First-principles data

Calculations on Sr2ZrTiO6 (P4/mcc) with PET-OMAD-S (machine-learned potential) yield a volume of 12.7 A^3/atom.

Calculations on orthorhombic rubidium vanadium oxide (RbV2O5) (#59) with WC yield a largest atomic spin magnetic moment of 0.540 μ_B.

Calculations on orthorhombic WGeO4 (#65) with AM05 yield a N(E) within ~0.2 eV of EF of 0.289 states/eV per atom.

Calculations on hexagonal SnSSe (#186) with PBE+D3(BJ) yield a calculated electronic band gap of 0.62 eV. In experiments on SnSSe (alloy, P-3m1), the band gap is 1.59 eV (nanostructure, diffuse reflectance).

With SevenNet-0 (machine-learned potential), we obtain for tetragonal copper zinc oxide (CuZn4O5) (#119) a B0 of 131 GPa.

Calculations on trigonal GaIn3Se3S (#156) (ε_biax = +2.4% in the (0001) plane) with PET-OMat-S+D3(BJ) (machine-learned potential) yield a volume of 28.1 A^3/atom.

With RPBE, we obtain for orthorhombic zirconium titanium germanide (ZrTiGe2) (#38) a N(E) within ~0.2 eV of EF of 0.403 states/eV per atom.

With PBE+D3(BJ), we obtain for monoclinic Al8Te2Se5S (#6) (ε_[100] = +3%, uniaxial) a distance from selenium to the furthest atom in its first coordination sphere of 2.525 Å and an average Poisson strain of -0.695 %.

With DFT (PBEsol), we obtain for tetragonal yttrium vanadium arsenide (YVAs2) (#123) (ε_biax = -1.5% in the (001) plane) a N(E) within ~0.4 eV of EF of 0.736 states/eV per atom, a largest atomic spin magnetic moment of 1.874 μ_B, an E(ε) − E(0) of 7.354 meV per atom and a direction-averaged in-plane stress σip (positive for tension) of -3.959 GPa.

Calculations on t-Se (ε_[1-100] = -4.5%, uniaxial) with PET-OMAD-S+D3(BJ) (machine-learned potential) yield an E(ε) − E(0) of 5.193 meV per atom and a σ (uniaxial, tension positive) of -1.577 GPa.

Calculations on Si2CO6 (C222) (at 5 GPa) with HSE06@PBE yield a calculated smallest direct gap of 8.107 eV.

With rSCAN, we obtain for tetragonal strontium calcium tin oxide (SrCaSn2O6) (#123) a calculated electronic band gap of 2.39 eV.

Calculations on monoclinic ruthenium zirconium nitride (Ru3ZrN4) (#12) with PET-MAD-S 1.6 (machine-learned potential) yield a ΔEf of -0.13 eV/atom.

Calculations on cubic FeRhAl2 intermetallic (#225) (lattice parameters set to LiRhAl2 values) with DFT (PBEsol) yield a Fermi velocity averaged over the Fermi surface of 3.621 10⁵ m/s, a Voigt–Reuss–Hill shear modulus of 91.66 GPa, a Young's modulus (Voigt–Reuss–Hill average) of 225.6 GPa, a c11 of 248.8 GPa, a c12 of 84.96 GPa and a c44 of 98.79 GPa.

With revPBE+D3(BJ), we obtain for tetragonal cesium lithium bismuth bromide (Cs2LiBiBr6) (#123) a calculated smallest direct gap of 0.380 eV.

With Stillinger-Weber (force field), we obtain for trigonal ZnCd5S5Se (#156) (at 0.5 GPa) a volume of 24.2 A^3/atom.

Calculations on monoclinic scandium aluminum indium nitride (ScAlIn2N4) (#10) (ε_biax = -2% in the (001) plane) with hybrid DFT (HSE06) yield a calculated smallest direct gap of 2.531 eV.

Calculations on rhombohedral SnZn2SiO6 (#146) (ε_biax = +2.4% in the (0001) plane) with DFT (PBEsol) yield a unit-cell edge length a of 5.200 Å, a cell length c of 13.47 Å, a mass density of 5.901 g cm⁻³, a mean nearest-neighbor separation of 1.894 Å, a distance from oxygen to the closest atom in its first coordination shell of 1.802 Å and a distance from oxygen to the furthest atom in its first coordination sphere of 2.069 Å.

With DFT (PBE), we obtain for cubic TiMoCoAl intermetallic (#216) (remark: without LO-TO splitting) a highest phonon wavenumber at q = 0 (without LO–TO splitting) of 319 1/cm.

With CHGNet 0.3.0+D3(BJ) (machine-learned potential), we obtain for monoclinic sodium iron oxide (NaFeO2) (#12) (ε_biax = -2% in the (001) plane) (remark: doubtful) an E(ε) − E(0) of 5.908 meV per atom and a direction-averaged in-plane stress σip (positive for tension) of -4.687 GPa.

Calculations on hexagonal sodium fluoride (NaF) (#194) with HSE06@PBE yield a calculated smallest direct gap of 7.771 eV. When NaF (Fm-3m) is measured, the band gap is 11.5 eV (approximate value).

Calculations on a 2D slab of Zr2Mo2Se3Te5 with DFT (PBEsol) (remark: doubtful) yield a vacuum work function of 4.67 eV.

Calculations on C15 Bi2Rb with DFT (r2SCAN) yield a volume of 37.4 A^3/atom.

Calculations on monoclinic SiI3 (#12) with r2SCAN+D3(BJ) yield a wavenumber of the lowest-lying optical phonon at the Brillouin zone centre (negative if imaginary) of 20.42 1/cm.